Simulation summary

r2SCAN meta-GGA gives Ca<sub>6</sub>SeS<sub>5</sub> (No. 12) a direction-averaged hole mass m<sub>h</sub> (harmonic mean) of 0.510 m_e and a maximum zone-centre vibrational frequency of the computational cell of 275.9 cm⁻¹.

In the lab, MnCr2S4 (Fd-3m) shows an ordered moment of 4.7 μB (for Mn, at 4.2 K, by neutron diffraction). HSE06 hybrid DFT gives MnCr2S4 (P-1) (remark: doubtful) a direction-averaged hole mass m<sub>h</sub> (harmonic mean) of 0.780 m_e and a highest spin moment of any atom of 4.497 μB.